DFT results

compound, space group, system, functional, remark, result, experiment
Ga3Al2N5, R3m, -, r²SCAN+rVV10, -, electron effective mass m* 0.23 m_e, -
Ag2Ga2SSe3, #156, on the lattice of In2Ga2SSe3, LDA, -, calculated energy gap 0.0 eV, -
anti-Ruddlesden-Popper Ba4Sb2O, #139, +1.5% uniaxial strain along [110], PBE+D3(BJ), -, atomic volume 36 A^3/atom, unstrained Ba4Sb2O (I4/mmm): volume = 33.55 Å³/atom (diffraction)
intermetallic LaMnCu2, #123, -, LDA (VWN), not the ground state, N(E) within ~0.2 eV of E_F 0.742 states/eV per atom; average Fermi velocity 4.019 10⁵ m/s; near-E_F spin polarization -21.79 %; maximum local spin moment 3.473 μ_B, -
TaMo2ReS8, Pmm2, -, vdW-DF-C09, -, electron effective mass m* 0.69 m_e, -
In2GaSb3 (indium gallium antimonide), #119, -, RPBE, -, calculated energy gap 0.0 eV, -
intermetallic Ru3Ag, #65, -, PBEsol, -, calculated energy gap 0.0 eV, -
BaSrZr2O6 (barium strontium zirconium oxide), #25, -2% uniaxial strain along [100], PET-OMat-S (machine-learned potential), -, energy difference ΔE with respect to the unstrained lattice 4.810 meV atom⁻¹; applied uniaxial stress (σ > 0 for tension) -5.026 GPa, -
Ti4ZnGeC2, #187, "+2% biaxial strain in the (10-10) plane, other dimensions held", PBEsol, -, N(E) within ~0.2 eV of E_F 0.514 states/eV per atom, -
B2 CoFe, #221, -2% biaxial strain in the (001) plane, PBE, without LO-TO splitting, highest-frequency Γ mode without LO–TO splitting 248 cm⁻¹, -
Ga3Al3Bi2N4 (gallium aluminum bismuth nitride), #8, -, PBE, -, calculated energy gap 0.0 eV, -
CdMnSe2, C2/m, +0.5% biaxial strain in the (010) plane, PBE, -, net magnetization 0.0 μB per atom, -
ordered Ta0.5Nb0.5Te2, -, 2D sheet, RPBE, -, N(E) within ~0.2 eV of E_F 0.890 states/eV per atom, -
CdSc2O4 (cadmium scandium oxide), #227, on the lattice of CdGa2O4, PBEsol, -, lowest zone-center optical phonon frequency (negative if imaginary) 74.63 cm⁻¹, -
BiVO4 (bismuth vanadium oxide), #125, "+2% biaxial strain in the (001) plane, other dimensions held", MACE-MPA-0 (machine-learned potential), -, energy difference ΔE with respect to the unstrained lattice 7.144 meV atom⁻¹; mean in-plane stress σ_∥ (positive = tensile) 4.188 GPa, -
Ge3SSeTe, #8, -, PBE, -, unit-cell edge length a 7.448 Å; lattice parameter b 4.018 Å; cell length c 9.799 Å; crystallographic density D_x 5.175 g/cm³; average nearest-neighbor distance ⟨d_NN⟩ 2.623 Å; conventional unit-cell parameter β 92.47 degrees, -
half-Heusler YNiBi, F-43m, -, PBE, -, calculated energy gap 0.2 eV, -
HfWS8, P422, -, MACE-MPA-0 (machine-learned potential), -, E_form -0.5 eV/atom, -
HfSi3O8, #156, -, r2SCAN, -, crystallographic density D_x 2.757 g/cm³; average nearest-neighbor distance ⟨d_NN⟩ 1.633 Å; unit-cell edge length a 5.423 Å; cell length c 9.239 Å; mean bond length between the Hf site and its 4 nearest neighbours 1.900 Å, -
intermetallic Mg2ZnSn2, #13, -, r2SCAN, doubtful, N(E) within ~0.2 eV of E_F 0.351 states/eV per atom, -
SiS2, P21/c, +0.5% biaxial strain in the (100) plane, B3LYP, -, calculated smallest direct gap 4.651 eV, -
ZnSiN2, #156, +2.4% biaxial strain in the (0001) plane, PET-OMAD-S (machine-learned potential), -, lowest zone-center optical phonon frequency (negative if imaginary) 167.3 cm⁻¹, -
Ga6AsN5, #157, -0.8% biaxial strain in the (0001) plane, PBE, -, atomic volume 13 A^3/atom, -
hcp Zr, -, -, optB88-vdW, without LO-TO splitting, highest-frequency Γ mode without LO–TO splitting 159 cm⁻¹, -